GW (G0W0@r²SCAN) run on HgCd4Se5 (R3m) finished: calculated Eg (direct) = 0.99 eV, QP weight at the VBM = 0.72, quasiparticle residue at the bottom of the conduction band = 0.75, calculated E_gap with SO coupling = 0.89 eV, calculated smallest same-k valence-to-conduction gap with SOC = 0.89 eV
DFT-HSE06 run on CaCo3(CO3)4 (P1, no. 1) finished: calculated Eg (direct) = 4.81 eV
DFT-HSE06 run on β-UO2(SO4) finished: calculated Eg (direct) = 4.17 eV, calculated E_gap with SO coupling = 3.85 eV, calculated smallest same-k valence-to-conduction gap with SOC = 3.86 eV
DFT-HSE06 run on LiGdCl4 (I4_1/a, no. 88) finished: calculated Eg (direct) = 5.80 eV
DFT-HSE06 run on dolomite-type SrMg(CO3)2 finished: calculated Eg (direct) = 7.27 eV, calculated E_gap with SO coupling = 7.06 eV
DFT-HSE06 run on LiCeClF4 (C2/m) finished: calculated Eg (direct) = 2.47 eV, calculated E_gap with SO coupling = 2.35 eV, calculated smallest same-k valence-to-conduction gap with SOC = 2.37 eV
DFT-HSE06 run on MgFeAs2O7 (P21/c) finished: calculated Eg (direct) = 2.66 eV
GW (G0W0@r²SCAN) run on antifluorite Li2Te finished: calculated Eg (direct) = 4.95 eV, QP weight at the VBM = 0.79, quasiparticle residue at the bottom of the conduction band = 0.82, calculated E_gap with SO coupling = 3.92 eV, calculated smallest same-k valence-to-conduction gap with SOC = 4.69 eV
DFT-HSE06 run on Na2Hg3S4 (Pbca, no. 61) finished: calculated Eg (direct) = 2.23 eV, calculated E_gap with SO coupling = 2.22 eV, calculated smallest same-k valence-to-conduction gap with SOC = 2.23 eV
DFT-HSE06 run on TiBr2F (Immm, no. 71) finished: calculated Eg (direct) = 2.65 eV
DFT-HSE06 run on C12H44N4O16P4 (P-1, no. 2) finished: calculated Eg (direct) = 7.75 eV, calculated E_gap with SO coupling = 7.75 eV
DFT-HSE06 run on LiTlNpBr5 (C2/c, no. 15) finished: calculated Eg (direct) = 3.57 eV
DFT-HSE06 run on HfZr3S8 (R-3m) finished: calculated Eg (direct) = 1.66 eV, calculated E_gap with SO coupling = 1.60 eV, calculated smallest same-k valence-to-conduction gap with SOC = 1.62 eV
DFT-HSE06 run on TmCd2SbO6 (R3, no. 146) (remark: 4f levels left out) finished: calculated Eg (direct) = 3.47 eV, calculated E_gap with SO coupling = 3.46 eV, calculated smallest same-k valence-to-conduction gap with SOC = 3.46 eV
DFT-HSE06 run on AgNbS3 (P-1, no. 2) finished: calculated Eg (direct) = 0.73 eV, calculated E_gap with SO coupling = 0.57 eV
DFT-HSE06 run on Si2H6S (Pbcn) finished: calculated Eg (direct) = 5.61 eV, calculated E_gap with SO coupling = 5.61 eV
DFT-HSE06 run on NaGd(SO4)2 (P2_1/m, no. 11) finished: calculated Eg (direct) = 7.33 eV
DFT-HSE06 run on ordered In0.75Ga0.25P (P-43m, no. 215) finished: calculated Eg (direct) = 1.57 eV, calculated E_gap with SO coupling = 1.54 eV; vs experiment: In0.75Ga0.25P (P63mc): band gap = 1.6 eV (nanostructure, 10 K, photoluminescence assigned to band-to-band emission)
DFT-HSE06 run on Sr2CuCl6 (P21/c) finished: calculated Eg (direct) = 2.89 eV
DFT-HSE06 run on vacancy-ordered double perovskite Cs2TiCl6 finished: calculated Eg (direct) = 3.59 eV, calculated E_gap with SO coupling = 3.55 eV; vs experiment: Cs2TiCl6 (Fm-3m): optical gap = 2.54 eV (film, optical absorption onset)
r²SCAN+rVV10 run on Cs2HgBiH (P2_1/m, no. 11) finished: calculated Eg (direct) = 0.86 eV, calculated E_gap with SO coupling = 0.82 eV
DFT-HSE06 run on CsBrF (I4/mmm) finished: calculated Eg (direct) = 3.93 eV, calculated E_gap with SO coupling = 3.76 eV
r²SCAN+rVV10 run on C13H13ClN2O (P-1) finished: calculated Eg (direct) = 1.97 eV
DFT-HSE06 run on Ba2Ca2OSe2F2 (I4/mmm, no. 139) finished: calculated Eg (direct) = 4.33 eV, calculated E_gap with SO coupling = 4.12 eV